r²SCAN+rVV10 gives TiTeH2 in R-3m an average volume per atom of 13 A^3/atom. hybrid DFT (HSE06) gives Sr3Bi2 in P-3m1 a calculated lowest direct bandgap of 0.689 eV. PBEsol+SOC gives Ni3In in P63/mmc a net magnetization of 0.1 Bohr magnetons per atom. DFT (r2SCAN) predicts that Sc3Ru2Au in Cmmm has an electron-phonon coupling constant λ of 0.092 and an electronic mean free path at T = 300 K of 34.76 nm. SevenNet-0 (machine-learned potential) predicts that LaSeO3F in P-1 ([001] axis strained uniaxially by -1.5%) has an average volume per atom of 20 A^3/atom. DFT-PBEsol gives HfNb3Ta4Ge4 in Amm2 (remark: doubtful: the cell and its end members may not have kept one structure) an alloy formation enthalpy from the I4/mmm parent compounds HfTaGe and NbTaGe of -5.205 meV per atom. DFT-PBEsol gives orthorhombic ZnSiN2 in Pna21 (+1% biaxial strain in the (001) plane) (remark: without LO-TO splitting) an ω_max(Γ) of 912 cm^-1. DFT (LDA) gives ordered AlP0.5As0.5 in P3m1 (+3% [0001] uniaxial strain, lateral dimensions fixed) a calculated lowest direct bandgap of 1.972 eV. r²SCAN+SOC predicts that TiNbMo in Imma has an average volume per atom of 18 A^3/atom. DFT (r2SCAN) gives ordered AgSe0.75S0.25 in Pm (remark: doubtful: the cell and its end members may not have kept one structure) an alloy formation enthalpy from the C2/m parent compounds AgSe and AgS of 3.451 meV per atom. DFT (LDA) gives BaLaAu2As2 in P-3m1 an enthalpy of formation of -1.0 eV/atom. PET-OMat-S (machine-learned potential) predicts that HfZrSi in P4/nmm has an average volume per atom of 19 A^3/atom. PET-MAD-S 1.6 (machine-learned potential) gives TiPtSi in P63mc an enthalpy of formation of -1.0 eV/atom. DFT (LDA) predicts that Cs2Rb2Au2HCl in P2/m (remark: doubtful: it includes the strain energy of another functional's geometry) has an alloy formation enthalpy from the P2/m parent compounds Cs4Au2HCl and Rb4Au2HCl of 3.446 meV per atom. SCAN+rVV10 predicts that In2PtAg in P4/mmm has an enthalpy of formation of -0.2 eV/atom. DFT (LDA) predicts that TiAu4 in I4/m has a N(E) within ~0.2 eV of EF of 0.707 states/eV per atom. Stillinger-Weber (force field) gives ordered Cd0.8Hg0.2Se0.2Te0.8 in I-4 ([110] axis strained uniaxially by -2.4%) a lowest Γ-point phonon frequency excluding acoustic modes (imaginary reported as negative) of 65.37 cm^-1. r²SCAN+D3(BJ) gives Lu8Si5C in I-4 an enthalpy of formation of -0.7 eV/atom. DFT-PBEsol predicts that Ti3TaN in Pm-3m has a N(E) within ~0.2 eV of EF of 0.566 states/eV per atom, a Hill shear modulus of 98.21 GPa, a Hill Young's modulus EH of 251.9 GPa, a C11 of 295.2 GPa, a C12 of 141.7 GPa and a C44 of 115.8 GPa. PET-MAD-S 1.6+D3(BJ) (machine-learned potential) predicts that beta-GaS in P63/mmc (+1.2% shear strain between [1-100] and [0001]) has a lowest Γ-point phonon frequency excluding acoustic modes (imaginary reported as negative) of 20.68 cm^-1. r²SCAN+D4 predicts that ordered Al0.25Ga0.75Se2 in P1 has a harmonic average of the effective mass of holes over crystal directions of 2.178 m_e. DFT-PBEsol predicts that WMoTiC3 in P-6 has a lowest Γ-point phonon frequency excluding acoustic modes (imaginary reported as negative) of 167.1 cm^-1. PET-OMAD-S (machine-learned potential) gives Ca2Nb2O7 in C2/m a Hill shear modulus of 30.13 GPa, a Hill Young's modulus EH of 81.39 GPa, a polycrystalline Poisson's ratio ν (Hill average) of 0.351, a vL (polycrystal) of 6.031 km s⁻¹, an isotropic aggregate VS of 2.893 km s⁻¹ and a θD from the mean sound velocity of 385.5 K. MACE-MPA-0 (machine-learned potential) predicts that CdHg2MgS4 in Cm has a Hill shear modulus of 15.82 GPa, a Hill Young's modulus EH of 42.95 GPa, a polycrystalline Poisson's ratio ν (Hill average) of 0.357, a vL (polycrystal) of 3.655 km s⁻¹, an isotropic aggregate VS of 1.722 km s⁻¹ and a θD from the mean sound velocity of 195.0 K. hybrid DFT (HSE06) gives IrO2 in P42/mnm (+2% [100] uniaxial strain, lateral dimensions fixed) a N(E) within ~0.2 eV of EF of 0.386 states/eV per atom, a strain energy of 4.722 meV per atom and an axial stress under uniaxial loading (tensile positive) of 7.120 GPa. hybrid DFT (HSE06) predicts that NbFeNiSi2 in I-4m2 has an incompressibility of 223 GPa. hybrid DFT (HSE06) predicts that MoInO4 in I41md (remark: doubtful) has a calculated band-gap energy of 1.9 eV. As measured, Fe2NiSi (inverse Heusler, Hg2CuTi type, F-43m) has a saturation moment per atom of 1.025 μB (SQUID magnetometry). DFT-PBEsol predicts that Fe2NiSi in Imm2 has a net magnetization of 1.1 Bohr magnetons per atom. MS-B86bl gives ZrAgGa in Amm2 an average volume per atom of 18 A^3/atom. hybrid DFT (HSE06) gives ordered Mg0.5Cd0.5O in R-3m (biaxially strained by +1% in the (0001) plane) a calculated lowest direct bandgap of 3.357 eV, a strain energy of 1.861 meV per atom and a mean biaxial stress (tension positive) of 2.848 GPa. DFT (r2SCAN) gives TaRu3Al2 in P4/mmm a density ρ of 10.51 g/cm3, a mean nearest-neighbour distance of 2.623 Å, an a of 3.071 Å, a unit-cell edge length c of 9.012 Å and a ⟨dNN⟩ (Al site, 14-fold coordination) of 2.803 Å. In experiments on unstrained MgTiO3 (R-3), the band gap is 3.7 eV (298 K). hybrid DFT (HSE06) gives LiNbO3-type MgTiO3 (biaxially strained by +1% in the (10-10) plane) a calculated band-gap energy of 5.1 eV.